Within GW (G0W0@PBE), Li2ClBr [R-3m] (+2.25% shear strain between [1-100] and [0001]) is found to have a calculated minimum direct band gap of 7.340 eV.
Within LDA, SbNbO4 [Cmmm] (remark: doubtful: it includes the strain energy of another functional's geometry) is found to have a formation energy per atom of -2.28 eV atom⁻¹.
CrMoN2 [P-3m1] (+1.5% biaxial strain in the (0001) plane) was studied in PET-MAD-S 1.6 (machine-learned potential), where its elastic strain energy equals 6.059 meV atom⁻¹ and its mean in-plane stress σ_∥ (positive = tensile) equals 6.863 GPa.
MgMnCr4O8 [I-4m2] was studied in PBE+U, where its lattice parameter along the a axis equals 6.049 Å and its cell length c equals 8.488 Å.
A 2D form of ZrTiSn2S8 (+4% biaxial strain in its plane) was studied in PBE, where its average nearest-neighbor distance ⟨d_NN⟩ equals 2.544 Å, its distance between the outermost atomic planes equals 2.844 Å, its shortest S nearest-neighbour distance equals 2.483 Å and its first-shell S bond distance (max.) equals 2.675 Å.
Y2WO6 [Ccce] was studied in PET-OMAD-S (machine-learned potential), where its volume per atom equals 12.6 Å3/atom. Experimentally, Y2WO6 (P212121) has a volume of 13.01 Å³/atom (diffraction).
Within PBE, HfZrGe2O8 [Pmmm] (+2% biaxial strain in the (001) plane, other dimensions held) is found to have an average nearest-neighbor distance ⟨d_NN⟩ of 2.020 Å, a shortest Hf nearest-neighbour distance of 2.049 Å and a first-shell Hf bond distance (max.) of 2.112 Å.
Hf2Ta3Nb2C7 [I4mm] was studied in MACE-MPA-0 (machine-learned potential), where its arithmetic mean of the Voigt and Reuss shear moduli equals 213.5 GPa, its polycrystalline Young's modulus (Hill) equals 527.4 GPa, its C11 equals 610.3 GPa, its C12 equals 233.5 GPa, its C13 equals 152.7 GPa and its C33 equals 687.0 GPa.
Within PBE, HfZrO4 [Pc] is found to have a lattice parameter along the a axis of 5.108 Å, a unit-cell parameter b of 5.079 Å, a cell length c of 5.298 Å, a theoretical density of 8.063 g/cm³, an average nearest-neighbor distance ⟨d_NN⟩ of 2.076 Å and a lattice angle β of the conventional cell of 90.25 deg.
defect chalcopyrite ZnGa2Se4 [I-4] (+2% biaxial strain in the (001) plane) was studied in PET-OMat-S+D3(BJ) (machine-learned potential), where its elastic strain energy equals 3.453 meV atom⁻¹ and its mean in-plane stress σ_∥ (positive = tensile) equals 1.116 GPa.
Zn6GaSb [P-6m2] was studied in rev-vdW-DF2, where its calculated band gap equals 0.00 eV.
AlGaNAs [Pm] was studied in PET-OMat-S (machine-learned potential), where its volume per atom equals 17.0 Å3/atom.
Within PBEsol, FeCoPt [I4mm] (on the lattice of FeCoNi) is found to have a net spin moment of 0.86 μ_B/atom.
Ge5SSeTe3 [Cm] (+3% uniaxial strain along [010], other dimensions held) was studied in HSEsol, where its calculated band gap equals 0.81 eV.
Hg2ZnS2Se [P3m1] (-2% uniaxial strain along [1-100]) was studied in PET-OMat-S (machine-learned potential), where its volume per atom equals 25.6 Å3/atom.
Pt2GeSi [Pmc2_1] was studied in PBE, where its first-shell Pt bond distance (max.) equals 2.986 Å.
W2SSe3 [P3m1] was studied in HSE03, where its calculated band gap equals 1.24 eV.
Ir3Ge7-type Mo3Sb7 (at 4 GPa) was studied in PBE, where its lattice parameter along the a axis equals 9.556 Å, its theoretical density equals 8.679 g/cm³, its average nearest-neighbor distance ⟨d_NN⟩ equals 2.796 Å, its shortest Mo nearest-neighbour distance equals 2.785 Å, its first-shell Mo bond distance (max.) equals 3.011 Å and its (V − V_0)/V_0 equals -3.363 %. Experimentally, Mo3Sb7 (Im-3m) at ambient pressure has a = 9.569 Å (Guinier X-ray powder diffraction).
CuSnO3 [Pca21] was studied in MACE-MPA-0 (machine-learned potential) (remark: without LO-TO splitting), where its ω_max(Γ) equals 595 cm⁻¹.
Within PBEsol, Au3CuSn4 [P-3m1] is found to have a DOS near E_F (about ±0.2 eV) of 0.334 states/eV per atom.
Within HSE06, Pb2TiRuO6 [I4/m] (+1.6% uniaxial strain along [001]) is found to have a net spin moment of 0.20 μ_B/atom.
Within PBEsol, a 2D form of WSeTe (+1.2% biaxial strain in its plane) is found to have an average nearest-neighbor distance ⟨d_NN⟩ of 2.593 Å, a distance between the outermost atomic planes of 3.635 Å, a shortest Se nearest-neighbour distance of 2.526 Å and a first-shell Se bond distance (max.) of 2.545 Å.
Within PBE0, cubic BN (+2% biaxial strain in the (001) plane) is found to have a calculated minimum direct band gap of 10.76 eV. In experiments on BN (hexagonal layered, P63/mmc), the smallest direct gap is 6.36 eV (film, 300 K, photocurrent excitation spectroscopy).
Within LDA, NbAl [Cmme] (on the lattice of WAl) is found to have a DOS near E_F (about ±0.2 eV) of 0.413 states/eV per atom and an average v_F of 5.778 10⁵ m/s.